crystal, symmetry, case, method, remark, result, lab value
ZrV2S3Se3, P3m1, -, PBEsol+DMFT, -, largest long-lived d-shell local moment in the paramagnetic state 0.884 Bohr magnetons; maximum equal-time d-shell moment 1.954 Bohr magnetons; ratio of the quasiparticle effective mass to the band mass 1.769, -
AgGaSnS4, I-4, -, r²SCAN, without LO-TO splitting, ω_max(Γ) 354 cm^-1, -
Li2PdH6, Fm-3m, -, MS1, -, mean atomic volume 8.1 Å³/atom, -
MgIn2SnAs4, I-42m, -, PBE0+SOC, -, mean atomic volume 28.0 Å³/atom, -
Ga2Te5, I4/m, +3.6% [001]/[110] shear strain, GGA-PBEsol, -, lowest zone-center optical phonon frequency (negative if imaginary) 60.11 cm^-1, -
CdHgSe2, Cm, -, r²SCAN, -, lowest zone-center optical phonon frequency (negative if imaginary) 19.18 cm^-1, -
Li2O, Pnma, "+1% uniaxial deformation along [010], cell otherwise fixed", r²SCAN, -, average distance from each atom to its closest neighbor 1.939 Å; shortest O–neighbor distance in the first coordination shell 1.934 Å; maximum first-shell O–neighbour separation r_max 2.079 Å, -
BaIrRhO6, P312, -, HSE, -, lowest zone-center optical phonon frequency (negative if imaginary) 80.26 cm^-1, -
BiTaO4, Cm, -, DD-PBE0, -, computed smallest valence-to-conduction band gap at the same k-point 5.229 eV, "BiTaO4 (P-1): band gap = 3.06 eV (powder, UV-vis diffuse reflectance)"
Sr3Fe2O5, Immm, at a pressure of 6 GPa, SevenNet-l3i5 (machine-learned potential), without LO-TO splitting, ω_max(Γ) 501 cm^-1, -
inverse Heusler Ti2CoAl, -, -, DFT-LDA, -, ΔHf -0.28 eV per atom, -
MnHgS2, Pmc21, -, GGA-PBEsol, not the ground state, lowest zone-center optical phonon frequency (negative if imaginary) 23.34 cm^-1, -
SnHf2SiO8, Cmmm, -, SG4, -, me* 0.39 m0, -
HfV2C, Cmmm, -, r²SCAN, -, mean atomic volume 13.6 Å³/atom, -
NaCu3O2, P2, -, HSE, -, ΔHf -0.71 eV per atom, -
YIr4In, F-43m, -, vdW-DF-cx, -, D(E) averaged from about 0.2 eV below to about 0.2 eV above EF 1.057 states/eV per atom, -